[GGA-PBEsol] Ba2PCl (No. 166), -1.6% strain applied along the [11-20] axis: atomic volume = 33.7 Å^3/atom; vs measured: unstrained Ba2PCl (R-3m): volume 35.15 Å³/atom (diffraction)
[PET-OMat-S (machine-learned potential)] Fe3Sn2 (No. 166): atomic volume = 16.3 Å^3/atom
[GGA-PBE] In2GeO2 (No. 15): atomic volume = 20.7 Å^3/atom
[rev-vdW-DF2] PbGeSSe (Pm), -1.2% biaxial strain in the (001) plane: atomic volume = 24.7 Å^3/atom
[GGA-PBEsol] Cs2HgS2 (No. 55), +1.2% equibiaxial strain in (010): atomic volume = 36.6 Å^3/atom
[PET-OMat-S (machine-learned potential)] ordered Sn1.5Ge1.5Pb2 (No. 44): atomic volume = 35.2 Å^3/atom
[PET-MAD-S 1.6 (machine-learned potential)] magnesium aluminate (No. 160), -0.5% equibiaxial strain in (0001): atomic volume = 9.3 Å^3/atom; vs measured: unstrained MgAl2O4 (Fd-3m): volume 9.87 Å³/atom (diffraction)
[GFN1-xTB (tight binding)] ordered W0.875Mo0.125 (No. 12): atomic volume = 17.2 Å^3/atom
[rev-vdW-DF2] Sc2Ge2Te5 (No. 164), +1.2% strain applied along the [11-20] axis: atomic volume = 28.7 Å^3/atom
[GGA-PBEsol] ordered In0.5Al0.5N (No. 156), -1.5% strain applied along the [0001] axis: atomic volume = 12.8 Å^3/atom
[GGA-PBEsol] Hf3TiW8 (R3m), +0.8% uniaxial strain along [0001]: atomic volume = 17.8 Å^3/atom
[GGA-PBEsol] In2GaAlN4 (No. 7), -0.8% equibiaxial strain in (001): atomic volume = 12.8 Å^3/atom
[MACE-MPA-0 (machine-learned potential)] MnFeAl2Sn2 (P-4m2), -3.6% biaxial strain in the (001) plane: atomic volume = 16.7 Å^3/atom
[GGA-PBE] AuAg2In (No. 225), under 6 GPa: atomic volume = 18.0 Å^3/atom
[r²SCAN] TaPt3 (No. 221): atomic volume = 15.7 Å^3/atom; vs measured: TaPt3 (Pmmn): volume 15.39 Å³/atom (diffraction)
[GGA-PBEsol] Ag2InAlSe4 (C2): atomic volume = 25.7 Å^3/atom